Calculated properties

Task: estimate the DFT-r2SCAN result for ordered Sn<sub>0.5</sub>Ge<sub>0.5</sub>P (I-42d) (remark: without LO-TO splitting).
Answer: ω<sub>max</sub>(Γ) 353 cm^-1

Task: estimate the BLYP result for AgCu2VSe4 (P-42m) (remark: without LO-TO splitting).
Answer: ω<sub>max</sub>(Γ) 313 cm^-1

Task: estimate the DFT-PBEsol result for In<sub>2</sub>O<sub>3</sub> (R-3) (shear strain of +0.75% between the [11-20] and [1-100] directions) (remark: without LO-TO splitting).
Answer: ω<sub>max</sub>(Γ) 588 cm^-1
In the lab, unstrained In2O3 (cubic bixbyite, Ia-3) shows a highest zone-centre phonon of 628 cm⁻¹ (powder, 300 K, Raman scattering).

Task: estimate the vdW-DF result for AgSn<sub>2</sub> (Fm-3m) (biaxially strained by +1.6% in the (111) plane, cell otherwise fixed) (remark: without LO-TO splitting).
Answer: ω<sub>max</sub>(Γ) 95 cm^-1

Task: estimate the DFT-PBEsol result for PbSc<sub>2</sub>RuO<sub>6</sub> (R3) ((0001) biaxial strain, ε = +2%) (remark: without LO-TO splitting).
Answer: ω<sub>max</sub>(Γ) 601 cm^-1

Q: What does PET-MAD-S 1.6 (machine-learned potential) give for Sc<sub>3</sub>ZrAs<sub>2</sub> (P-4m2) (remark: without LO-TO splitting)?
A: The ω<sub>max</sub>(Γ) is 305 cm^-1.

Q: What does DFT-PBEsol give for La<sub>2</sub>NiZn (Amm2) (under 6 GPa pressure) (remark: without LO-TO splitting)?
A: The ω<sub>max</sub>(Γ) is 217 cm^-1.

Q: What does DFT-HSE06 give for TiNb2WN4 (P3m1) (remark: without LO-TO splitting)?
A: The ω<sub>max</sub>(Γ) is 654 cm^-1.

Task: estimate the SevenNet-0 (machine-learned potential) result for Nb<sub>4</sub>ZnC<sub>2</sub>S (P-6m2) (remark: without LO-TO splitting).
Answer: ω<sub>max</sub>(Γ) 489 cm^-1

Task: estimate the DFT-PBEsol result for ordered Ba<sub>0.25</sub>Ca<sub>0.75</sub>Se (P6<sub>3</sub>/mmc) (remark: without LO-TO splitting).
Answer: ω<sub>max</sub>(Γ) 249 cm^-1

Task: estimate the DFT-HSE06 result for SrZnSi (P6<sub>3</sub>/mmc) (remark: without LO-TO splitting).
Answer: ω<sub>max</sub>(Γ) 294 cm^-1

Task: estimate the optB88-vdW result for Cu<sub>2</sub>ZnSnS<sub>4</sub> (I-42m) (remark: without LO-TO splitting).
Answer: ω<sub>max</sub>(Γ) 315 cm^-1
Experiment gives Cu2ZnSnS4 (I-4) a highest zone-centre phonon of 352 cm⁻¹ (single crystal, polarised Raman scattering).